First-principles data

GeZn2PSb (P4mm) by DFT-PBE -> unit-cell parameter a 3.967 Å, c lattice constant 7.145 Å, density 5.259 g/cm³, average nearest-neighbor distance ⟨d_NN⟩ 2.685 Å, shortest Zn nearest-neighbour distance 2.611 Å, longest center-to-vertex distance in the Zn coordination polyhedron 3.011 Å
AuMnVF6 (P42nm) by PBE+U -> unit-cell parameter a 5.109 Å, c lattice constant 10.16 Å
θ-CuGa₂ (#123) by DFT-PBE -> unit-cell parameter a 2.857 Å, c lattice constant 5.870 Å, density 7.034 g/cm³, average nearest-neighbor distance ⟨d_NN⟩ 2.564 Å, shortest Ga nearest-neighbour distance 2.536 Å, longest center-to-vertex distance in the Ga coordination polyhedron 2.857 Å; vs experiment: a = 2.83, c = 5.839 Å (θ, tetragonal)
tetragonal LiMg₁₄BiO₁₆ (#123), +1% (001) biaxial strain by DFT-PBEsol -> unit-cell parameter a 8.669 Å, c lattice constant 4.289 Å, density 4.184 g/cm³, average nearest-neighbor distance ⟨d_NN⟩ 2.068 Å, shortest Li nearest-neighbour distance 2.144 Å, longest center-to-vertex distance in the Li coordination polyhedron 2.222 Å
orthorhombic HfSiO₄ (hafnium silicate) (#65) by DFT-PBE -> unit-cell parameter a 6.371 Å, lattice parameter b 6.563 Å, c lattice constant 2.971 Å, density 7.232 g/cm³, average nearest-neighbor distance ⟨d_NN⟩ 1.862 Å, shortest Hf nearest-neighbour distance 2.045 Å; vs experiment: HfSiO4 (hafnon, I41/amd): density 6.97 g/cm³ (calculated from X-ray cell, synthetic)
K4CdAsP (R3m) by DFT-r2SCAN -> unit-cell parameter a 5.736 Å, c lattice constant 27.46 Å, density 2.386 g/cm³, average nearest-neighbor distance ⟨d_NN⟩ 2.947 Å
CuPt-ordered InAs₀.₅Sb₀.₅ (#160), +0.8% (112̄0) biaxial strain by DFT-PBEsol -> unit-cell parameter a 4.481 Å, c lattice constant 22.06 Å, density 5.577 g/cm³, average nearest-neighbor distance ⟨d_NN⟩ 2.695 Å, shortest As nearest-neighbour distance 2.648 Å, longest center-to-vertex distance in the As coordination polyhedron 2.712 Å
monoclinic HfCrO₅ (#5), 8 GPa by DFT-PBEsol (remark: doubtful) -> unit-cell parameter a 12.31 Å, lattice parameter b 4.613 Å, c lattice constant 5.395 Å, density 6.903 g/cm³, average nearest-neighbor distance ⟨d_NN⟩ 1.778 Å, average distance from the Cr site to its 6 nearest neighbors 1.853 Å
tetragonal Gd₆Al₂₃B (#139) by PBE+U -> unit-cell parameter a 9.307 Å, c lattice constant 13.14 Å
tetragonal ErNbO₄ (erbium niobate) (#119) by DFT-PBEsol -> unit-cell parameter a 3.993 Å, c lattice constant 10.83 Å, density 6.236 g/cm³, average nearest-neighbor distance ⟨d_NN⟩ 2.005 Å
hexagonal Ti₃Co₃Ge₂Si (#189), -1% (0001) biaxial strain by DFT-PBE -> unit-cell parameter a 6.103 Å, c lattice constant 3.731 Å, density 6.813 g/cm³, average nearest-neighbor distance ⟨d_NN⟩ 2.447 Å, shortest Ti nearest-neighbour distance 2.604 Å, longest center-to-vertex distance in the Ti coordination polyhedron 3.148 Å
monoclinic ordered CdS₀.₅Se₀.₅ (#8), Cm atomic arrangement with 44% mixed pairs by DFT-PBE -> unit-cell parameter a 15.84 Å, lattice parameter b 4.293 Å, c lattice constant 10.22 Å, density 4.994 g/cm³, average nearest-neighbor distance ⟨d_NN⟩ 2.601 Å, β angle of the conventional unit cell 105.3 degrees
rhombohedral ordered Hf₀.₇₅Ti₀.₂₅N (#166) by DFT-PBE -> unit-cell parameter a 3.169 Å, c lattice constant 30.88 Å, density 11.86 g/cm³, average nearest-neighbor distance ⟨d_NN⟩ 2.229 Å, shortest Hf nearest-neighbour distance 2.228 Å, longest center-to-vertex distance in the Hf coordination polyhedron 2.262 Å
rhombohedral Li₄TaBiV₂O₁₂ (#146), +1.6% (0001) biaxial strain by DFT-PBEsol -> unit-cell parameter a 5.166 Å, c lattice constant 26.91 Å, density 5.700 g/cm³, average nearest-neighbor distance ⟨d_NN⟩ 1.876 Å, shortest Ta nearest-neighbour distance 1.876 Å, longest center-to-vertex distance in the Ta coordination polyhedron 1.876 Å
orthorhombic DyCrO₃ (dysprosium chromite) (#62) by PBE+U -> unit-cell parameter a 5.601 Å, lattice parameter b 7.648 Å, c lattice constant 5.302 Å; vs experiment: a = 5.508, b = 7.538, c = 5.254 Å (powder, X-ray diffraction, on the paper's own axes)
ZnCl2 (Pna21), -1.6% uniaxial strain along [010] by DFT-PBEsol -> unit-cell parameter a 6.412 Å, lattice parameter b 7.688 Å, c lattice constant 6.112 Å, density 3.004 g/cm³, average nearest-neighbor distance ⟨d_NN⟩ 2.264 Å, shortest Zn nearest-neighbour distance 2.263 Å; vs experiment: ZnCl2 (Pna21): a = 6.443, b = 7.693, c = 6.125 Å (X-ray diffraction, on the paper's own axes); unstrained ZnCl2 (δ, Pna21): density 2.98 g/cm³ (calculated from lattice parameters)
zinc-blende indium antimonide by DFT-PBE -> unit-cell parameter a 6.641 Å, density 5.365 g/cm³, average nearest-neighbor distance ⟨d_NN⟩ 2.876 Å; vs experiment: a = 6.479 Å (zincblende), density 5780 kg/m³ (zincblende, 298 K)
cubic niobium nitride by DFT-r2SCAN -> unit-cell parameter a 4.411 Å, density 8.273 g/cm³, average nearest-neighbor distance ⟨d_NN⟩ 2.206 Å, closest interatomic contact involving niobium 2.206 Å; vs experiment: a = 4.39 Å (cubic, 298 K), density 8.4 g/cm³ (NaCl type)
orthorhombic La₂RhCoZn₂ (#62) by DFT-PBE -> unit-cell parameter a 7.310 Å, lattice parameter b 4.036 Å, c lattice constant 16.45 Å
orthorhombic TiGe₂O₆ (#21), 5 GPa by DFT-PBEsol -> unit-cell parameter a 5.239 Å, lattice parameter b 9.529 Å, c lattice constant 6.032 Å, density 3.189 g/cm³, average nearest-neighbor distance ⟨d_NN⟩ 1.730 Å, shortest Ti nearest-neighbour distance 1.779 Å
LaNiZn2 (Cmmm), +3.6% uniaxial strain along [010] by DFT-PBEsol -> unit-cell parameter a 4.066 Å, lattice parameter b 18.84 Å, c lattice constant 3.936 Å, density 7.231 g/cm³, average nearest-neighbor distance ⟨d_NN⟩ 2.617 Å, shortest La nearest-neighbour distance 3.053 Å
rhombohedral Ag₂Ni₃SbO₈ (#166), 8 GPa by DFT-PBEsol -> unit-cell parameter a 5.849 Å, c lattice constant 15.29 Å, density 7.054 g/cm³, average nearest-neighbor distance ⟨d_NN⟩ 1.960 Å, shortest Ni nearest-neighbour distance 1.872 Å, longest center-to-vertex distance in the Ni coordination polyhedron 1.991 Å
Nb3AsP2 (Cm), Cm order with 42% unlike pairs by DFT-r2SCAN -> unit-cell parameter a 12.04 Å, lattice parameter b 3.389 Å, c lattice constant 10.09 Å, density 6.984 g/cm³, average nearest-neighbor distance ⟨d_NN⟩ 2.547 Å, β angle of the conventional unit cell 106.2 degrees
ZrPt2Se6 (P-3m1), -2.4% biaxial strain in the (0001) plane by rev-vdW-DF2 -> unit-cell parameter a 3.670 Å, c lattice constant 16.84 Å, density 8.077 g/cm³, average nearest-neighbor distance ⟨d_NN⟩ 2.570 Å, shortest Pt nearest-neighbour distance 2.510 Å, longest center-to-vertex distance in the Pt coordination polyhedron 2.519 Å